Simulation summary

compound & symmetry & theory & remark & result & measured \\
\hline
diamond cubic tin & - & r²SCAN & - & cell parameter a 6.568 Å; theoretical density 5.566 g cm⁻³; avg. NN distance r$_{NN}$ 2.844 Å; shortest distance between tin and a neighbouring atom 2.844 Å & a = 6.489 Å (298 K, semiconducting form), density 5.75 g/cm³ (grey tin, 293 K) \\
TaV$_{2}$ Laves phase & Fd-3m, cubic & GGA-PBE & - & cell volume per atom 15 A^3/atom & volume 15.29 Å³/atom (diffraction) \\
La$_{2}$PTe & P4/mmm, tetragonal & optB88-vdW & doubtful & DOS within ~0.4 eV of E$_{F}$ 0.386 states/eV per atom & - \\
SrAg$_{2}$Si$_{2}$ & I4/mmm, tetragonal & GGA-PBEsol & - & cell parameter a 4.342 Å; lattice constant c 10.38 Å; theoretical density 6.105 g cm⁻³; avg. NN distance r$_{NN}$ 2.631 Å & a = 4.383, c = 10.464 Å (X-ray powder diffraction), density 5.94 g/cm³ (ThCr2Si2 type, X-ray density, X-ray diffraction) \\